Computed values

GFN1-xTB (tight binding) run on brookite TiO2 (space group Pbca) finished: volume = 9.6 Å³ per atom; vs expt.: volume = 10.72 Å³/atom (diffraction)
r2SCAN+rVV10 run on CrBr3, 2D form, under an in-plane biaxial strain of +1.5% finished: largest spin moment on one atom = 3.021 μB
MACE-MPA-0+D3(BJ) (machine-learned potential) run on InAlAsBi (space group Pmm2) finished: volume = 29.9 Å³ per atom
GGA-PBEsol run on MoMgSr2O6 (space group I4/m), [100] axis strained uniaxially by +2.4% (remark: without LO-TO splitting) finished: highest zone-center phonon = 801 cm⁻¹
rigid-ion Morse (force field) run on Sn2ZrBa3O9 (space group P-3m1) finished: bulk modulus = 161 GPa
GGA-PBE run on Ba-122 (Fe2BaAs2) (remark: doubtful) finished: density = 6.644 g/cm³, mean distance to the nearest neighbour = 2.542 Å, lattice constant a = 3.972 Å, lattice constant c = 12.64 Å, mean distance from the Fe site to its 4 nearest neighbours = 2.321 Å; vs expt.: a = 3.962, c = 13.017 Å (tetragonal ThCr2Si2-type, powder, 297 K, X-ray diffraction)
GGA-PBE run on zeta′-GaAg2, ε_biax = +0.5% in the (0001) plane finished: lattice constant a = 7.844 Å, lattice constant c = 2.937 Å, density = 9.085 g/cm³, mean distance to the nearest neighbour = 2.773 Å, shortest distance from Ga to its first shell of neighbours = 2.731 Å, longest distance from Ga to its first shell of neighbours = 2.937 Å
GGA-PBEsol run on Zr2PbBaO6 (space group Pmm2) finished: bulk modulus = 144 GPa